tetragonal Sn3HfO8 (No. 115), lattice fixed to that of HfZr3O8 | DFT-PBEsol | mean distance to the nearest neighbour 2.046 Å | mean distance from the Sn site to its 4 nearest neighbours 2.049 Å
In2Au2O3S3 (C2), +2% biaxial strain in the (100) plane | DFT-PBEsol | calculated smallest direct gap 0.693 eV
wurtzite ZnS (P63mc) | r2SCAN+D4 | lowest optical phonon at the zone centre (negative if imaginary) 71.05 cm⁻¹ | mean electronic relative permittivity 5.384 | long-wavelength refractive index (mean over directions) 2.320 | birefringence (extraordinary less ordinary index) 0.024; vs expt.: ZnS (phase not stated): electronic permittivity 5.07 (square of refractive index, labelled sodium D line); ZnS (wurtzite, P63mc): size of the birefringence 0.02; ZnS (zincblende, F-43m): refractive index 2.37 (average index)
rhombohedral Cd4SeTe3 (No. 160), +2% equibiaxial strain in (10-10) | optB88-vdW | volume 36 Å³/atom
SnHf2S6, atomically thin sheet | DFT-HSE06 | calculated smallest direct gap 2.467 eV
BiSbSeTe2, atomically thin sheet | DFT (LDA) | ionization energy 5.3 eV
trigonal Al2AsP (No. 156) | PET-OMat-S (machine-learned potential) | volume 22 Å³/atom
tetragonal TaAlCa2O6 (No. 123), lattice fixed to that of Pb2AlTaO6 | DFT-PBE | mean distance to the nearest neighbour 2.096 Å | mean distance from the Ca site to its 12 nearest neighbours 2.827 Å
trigonal Cu2ClBr (No. 156) | GW (G0W0@PBE) | calculated band gap 1.5 eV
cubic triiron silicide (Fe3Si) (No. 221) | vdW-DF-C09 | density of states within about 0.2 eV of the Fermi level 0.869 states/eV per atom | mean Fermi velocity 2.192 10⁵ m/s | spin polarisation near the Fermi level -54.48 % | shear modulus (Hill average) 65.36 GPa | Young's modulus (Hill average) 179.3 GPa | elastic constant C11 269.2 GPa; vs expt.: Fe3Si (Fm-3m): shear modulus 88 GPa (experimental value quoted from Rausch and Kayser), Young's modulus 200 GPa (polycrystal, 293 K, flexural resonance)
tetragonal NbSiO4 (No. 109) | AM05 (remark: doubtful: a missing or small moment may come from starting with too little spin, or none) | density of states within about 0.4 eV of the Fermi level 0.390 states/eV per atom
monoclinic SnGe4SiN8 (No. 12), under biaxial strain of +2.4% in the (010) plane, other dimensions fixed | DFT-PBE | mean distance to the nearest neighbour 1.977 Å | shortest distance from Sn to its first shell of neighbours 2.136 Å | longest distance from Sn to its first shell of neighbours 2.149 Å